Simulation summary

| Compound | Symmetry | System | Theory | Remark | Result | measured |
|---|---|---|---|---|---|---|
| Zr$_2$Hf$_4$C$_3$N$_3$ | No. 8 | - | MACE-MPA-0 (machine-learned potential) | without LO-TO splitting | highest phonon wavenumber at q = 0 (without LO–TO splitting) 614 1/cm | - |
| L12 FePd$_3$ | - | -2.4% isotropic strain within the (001) plane | WC | - | density of electronic states g(E) within roughly 0.2 eV on either side of the Fermi level 0.817 states/eV per atom; avg. Fermi velocity v$_F$ 3.139 10⁵ m/s; spin polarisation near the Fermi level -46.25 %; max. atomic spin moment m$_s$ 3.301 μB | unstrained FePd3 (Cu3Au type, Pm-3m): ordered moment = 2.7 μB (for Fe) |
| NbTiO$_4$ | No. 65 | - | PBEsol | - | atomic volume 11.0 Å³ per atom | - |
| Nb$_2$Zr$_2$SrBa$_3$O$_{12}$ | No. 107 | - | HSE06 | - | calculated band gap 0.00 eV | - |
| Zr$_3$Ge$_3$N$_8$ | No. 146 | - | HSE06@PBE | - | calculated band gap 2.24 eV | - |
| FeAgO$_2$ | No. 63 | uniaxial [100] strain of +1% | HSE03 | - | calculated band gap 2.14 eV | unstrained FeAgO2 (3-layer polytype, R-3m): optical gap = 1.82 eV (powder, diffuse reflectance) |
| Sn$_2$NiCu$_2$Ag$_3$ | No. 25 | -1.5% isotropic strain within the (010) plane | LDA | - | density of electronic states g(E) within roughly 0.2 eV on either side of the Fermi level 0.346 states/eV per atom; mean in-plane stress σ$_∥$ (positive = tensile) -2.382 GPa | - |
| W$_3$CrC$_2$N$_2$ | No. 42 | -2.4% isotropic strain within the (001) plane | PBEsol | doubtful | elastic strain energy 33.63 meV/atom | - |
| alpha-Si3N4 | P31c | - | mBJ | doubtful | directional harmonic mean hole mass ⟨1/m$_h$*⟩⁻¹ 1.488 mₑ | - |
| PbMg | No. 51 | -1.5% isotropic strain within the (001) plane | r2SCAN | doubtful | density of electronic states g(E) within roughly 0.2 eV on either side of the Fermi level 0.378 states/eV per atom | - |
| Co$_3$PtGeSi$_3$ | No. 6 | +2.4% isotropic strain within the (001) plane | r2SCAN | - | atomic volume 13.0 Å³ per atom | - |
| In6TeS5 | - | sheet, +0.75% uniaxial strain along a shortest lattice vector | PBE | doubtful | ionization energy 6.28 eV | - |